Computed values

Q: What does r²SCAN+rVV10 give for VMn<sub>2</sub>NiO<sub>6</sub> (P-1)?
A: The density is 5.37 g/cm³, the energy above competing phases is 29 meV/atom and the cohesive energy is 5.49 eV/atom.

Task: estimate the r²SCAN+U result for SmNiO3 (Pnma).
Answer: volume 10.9 Å³/atom
Measurements on it find a volume of 10.96 Å³/atom (diffraction).

Q: What does HSEsol give for Cs4RbBr5 (R-3m)?
A: The calculated band gap is 5.43 eV.

Q: What does r²SCAN+D4 give for P<sub>2</sub>S<sub>2</sub>F<sub>3</sub> (Cm)?
A: The net moment is 0.00 μB/atom.